Calculated properties

Q: What does r2SCAN meta-GGA give for Mo2GaC MAX phase (P63/mmc) (-1.2% biaxial strain in the (11-20) plane)?
A: The strain normal to the (11-20) plane is 1.161 %.

Task: estimate the DFT-LDA result for NaLaTi2O6 (P4/mmm, tetragonal).
Answer: calculated smallest direct gap 2.097 eV

Task: estimate the GFN1-xTB (tight binding) result for VC (P63/mmc) (started as wurtzite).
Answer: volume 10 Å³ per atom
In the lab, VC (Fm-3m) shows a volume of 9.14 Å³/atom (diffraction).

Q: What does DFT (PBE) give for LiMgPt4 (P-6) (+2.4% biaxial strain in the (0001) plane)?
A: The density of states within about 0.2 eV of the Fermi level is 0.530 states/eV per atom, the energy relative to the unstrained cell is 16.54 meV/atom and the mean in-plane stress, positive in tension is 6.533 GPa.

Q: What does DFT-LDA give for MoSeTe (R3m, rhombohedral)?
A: The mean electron mass is 0.52 electron masses.

Task: estimate the DFT (PBEsol) result for CsSnCl2Br perovskite (P4/mmm, tetragonal).
Answer: volume 35 Å³ per atom

Task: estimate the DFT (PBEsol) result for Ag3CuNi2Sn2 (P-4m2, tetragonal) (+0.8% biaxial strain in the (001) plane).
Answer: lattice constant a 4.210 Å, lattice constant c 6.963 Å, density 9.983 g/cm³, mean distance to the nearest neighbour 2.704 Å, shortest distance from Sn to its first shell of neighbours 2.677 Å and longest distance from Sn to its first shell of neighbours 3.316 Å

Task: estimate the PET-MAD-S 1.6 (machine-learned potential) result for Ag4AsH (R-3m, rhombohedral) (remark: without LO-TO splitting).
Answer: top optical phonon 1574 cm⁻¹

Task: estimate the MACE-MPA-0 (machine-learned potential) result for Mg3Si2GeN6 (P31m, trigonal).
Answer: volume 12 Å³ per atom

Task: estimate the PBE+D3 result for rock-salt NaF (Fm-3m, cubic).
Answer: volume 13 Å³ per atom
As measured, it has a volume of 12.49 Å³/atom (341 K, diffraction).

Task: estimate the r²SCAN+rVV10 result for PbOS (P4/nmm) (on the lattice of MoOS).
Answer: calculated band gap 0.0 eV

Task: estimate the DFT (PBEsol) result for InB2N2Sb (Cm, monoclinic) (remark: doubtful: the gap is so narrow that the bands may be inverted).
Answer: hole mass (harmonic mean over directions) 0.144 m_e

Q: What does DFT (PBE) give for Li3VO4 (Pmn21) (+1.6% uniaxial strain along [010])?
A: The lowest optical phonon at the zone centre (negative if imaginary) is 140.0 cm⁻¹, the mean electronic relative permittivity is 3.171 and the long-wavelength refractive index (mean over directions) is 1.781.

Q: What does PW91 give for ZrTi2MoSi8 (C222, orthorhombic) (-2.4% uniaxial strain along [001])?
A: The density of states within about 0.4 eV of the Fermi level is 0.354 states/eV per atom.

Q: What does PBE+U give for GdIr4As6 (C2/c, monoclinic)?
A: The lattice constant a is 8.800 Å, the lattice constant b is 8.682 Å, the lattice constant c is 11.07 Å and the β of the conventional cell is 91.30 °.

Q: What does PW91 give for AuCu2Sn3 (P-3m1, trigonal)?
A: The volume is 21 Å³ per atom.

Q: What does PBE+D3(BJ)-ATM give for zinc-blende GaN (F-43m) (+1.2% biaxial strain in the (001) plane)?
A: The volume is 12 Å³ per atom.
Experiment gives unstrained GaN (P63mc) a volume of 11.52 Å³/atom (diffraction).

Q: What does DFT (PBEsol) give for GeSn2N4 (P21/m)?
A: The lattice constant a is 8.518 Å, the lattice constant b is 3.308 Å, the lattice constant c is 8.606 Å, the density is 5.733 g/cm³, the mean distance to the nearest neighbour is 1.922 Å and the β of the conventional cell is 119.0 °.

Task: estimate the DFT (PBEsol) result for SrCaTi2O6 (I-42m) (+1.6% biaxial strain in the (001) plane).
Answer: strain normal to the (001) plane -1.008 %

Q: What does PBE0@PBE give for MgCdZn2Te4 (Cm, monoclinic)?
A: The calculated band gap is 2.6 eV.

Task: estimate the PET-OMat-S (machine-learned potential) result for InBAsSb (R3m, rhombohedral) (remark: without LO-TO splitting).
Answer: top optical phonon 656 cm⁻¹

Q: What does PBE+U give for TbFe2SnO6 (Amm2, orthorhombic)?
A: The energy of formation is -2.2 eV per atom.

Task: estimate the PBE+D3 result for CuAu-type CuInTe2.
Answer: energy relative to the I-42d structure 6.05 meV/atom

Task: estimate the DFT (PBE) result for Na2TaNbO6 (Pmm2).
Answer: calculated band gap 2.0 eV

Q: What does r2SCAN meta-GGA give for SrCu2Sb2 (P4/nmm) (-0.5% biaxial strain in the (001) plane)?
A: The volume is 22 Å³ per atom.

Q: What does DFT (PBEsol) give for Sn2ZnTe3 (P-3m1, trigonal)?
A: The volume is 28 Å³ per atom.

Task: estimate the DFT-LDA result for cubic AlSb.
Answer: static permittivity 13
Experimentally, it has a static permittivity of 11 (300 K).

Task: estimate the r2SCAN meta-GGA result for SrAl2SnO6 (I-42m) (at 6 GPa).
Answer: hole mass (harmonic mean over directions) 1.246 m_e

Q: What does r2SCAN meta-GGA give for W (Im-3m, cubic)?
A: The bulk modulus is 332 GPa.
In experiments on it, the bulk modulus is 312 GPa.

Q: What does PET-MAD-S 1.6 (machine-learned potential) give for SrCaHf2O6 (I-42m, tetragonal) (-2.4% biaxial strain in the (001) plane)?
A: The volume is 13 Å³ per atom.

Task: estimate the HSE06@PBE result for GeSiO4 (Cmmm) (+2.4% biaxial strain in the (001) plane, other dimensions held).
Answer: calculated smallest direct gap 4.487 eV

Q: What does DFT (PBE) give for MnCo (R-3m) (-2% uniaxial strain along [11-20])?
A: The lattice constant c is 12.15 Å, the density is 9.080 g/cm³, the mean distance to the nearest neighbour is 2.403 Å, the shortest distance from Co to its first shell of neighbours is 2.403 Å, the longest distance from Co to its first shell of neighbours is 2.467 Å and the mean transverse strain is 0.513 %.